{"formula": "InGa2AlSb2As2", "sg": "Cm, monoclinic", "case": "at 2 GPa", "xc": "DFT (PBE)", "cell parameter a [Å]": 14.12, "lattice constant b [Å]": 4.260, "c-axis length [Å]": 7.357, "mass density [g cm⁻³]": 5.138, "average nearest-neighbor distance [Å]": 2.535, "minimum distance from Sb to its nearest neighbors [Å]": 2.629}
{"formula": "KGaSe2", "sg": "I-42d, tetragonal", "case": "+2.4% biaxial strain in the (001) plane", "xc": "DFT (r2SCAN)", "V/N [Å^3/atom]": 29.2}
{"formula": "BaTiO3", "sg": "Amm2", "case": "-2.4% biaxial strain in the (001) plane", "xc": "rigid-ion Morse (force field)", "remark": "doubtful", "ΔE vs. the undeformed cell [meV atom⁻¹]": 16.89, "avg. in-plane stress (+ = tension) [GPa]": -9.133}
{"formula": "GeSi2N4", "sg": "Pm, monoclinic", "case": "-0.8% biaxial strain in the (001) plane", "xc": "DFT (PBE)", "cell parameter a [Å]": 7.740, "lattice constant b [Å]": 2.962, "c-axis length [Å]": 7.835, "mass density [g cm⁻³]": 3.926, "average nearest-neighbor distance [Å]": 1.759, "minimum distance from Si to its nearest neighbors [Å]": 1.726}
{"formula": "rhombohedral antimony", "sg": "R-3m, rhombohedral", "case": "-0.75% biaxial strain in the (10-10) plane", "xc": "DFT (PBEsol)", "ΔE vs. the undeformed cell [meV atom⁻¹]": 0.681, "avg. in-plane stress (+ = tension) [GPa]": -0.480}
{"formula": "AlMoC", "sg": "P31m, trigonal", "xc": "DFT (PBE)", "near-Fermi-level density of states (DOS, window half-width ≈ 0.2 eV) [states/eV per atom]": 0.650}
{"formula": "NbTaSi2", "sg": "P4/mmm", "xc": "DFT (PBEsol)", "B0 [GPa]": 167}
{"formula": "GeTi2O6", "sg": "C222", "xc": "rigid-ion Morse (force field)", "minimum optical phonon frequency ω_min at the Γ point (imaginary modes negative) [cm^-1]": 13.25}
{"formula": "Sn4SiGe5", "sg": "Imm2, orthorhombic", "xc": "DFT (r2SCAN)", "heat of formation [eV atom⁻¹]": 0.08}
{"formula": "In6N5P", "sg": "P3m1, trigonal", "xc": "DFT (r2SCAN)", "mass density [g cm⁻³]": 6.407, "average nearest-neighbor distance [Å]": 2.197, "cell parameter a [Å]": 3.634, "c-axis length [Å]": 17.90, "avg. 1NN shell distance (In site) [Å]": 2.190}
{"formula": "In2GaP3", "sg": "I-4m2", "xc": "PET-MAD-S 1.6 (machine-learned potential)", "V/N [Å^3/atom]": 23.8}
{"formula": "AlPO4", "sg": "I-4", "case": "-2.25% biaxial strain in the (001) plane", "xc": "MACE-MPA-0 (machine-learned potential)", "V/N [Å^3/atom]": 15.8, "expt.": "unstrained AlPO4 (I-4): volume = 12.94 Å³/atom (diffraction)"}
{"formula": "Ge2Si", "sg": "Cmcm, orthorhombic", "xc": "DFT (PBE)", "heat of formation [eV atom⁻¹]": 0.03}
{"formula": "Pt8GeSi7", "sg": "Cm, monoclinic", "xc": "MACE-MPA-0 (machine-learned potential)", "heat of formation [eV atom⁻¹]": -0.66}
{"formula": "SrPbTi2O6", "sg": "I4mm, tetragonal", "case": "on the lattice of BaSrTi2O6", "xc": "rSCAN", "calculated minimum direct energy gap [eV]": 2.374}
{"formula": "Bi2O3", "sg": "P-421c", "xc": "MACE-MPA-0 (machine-learned potential)", "V/N [Å^3/atom]": 19.0, "expt.": "volume = 16.91 Å³/atom (diffraction)"}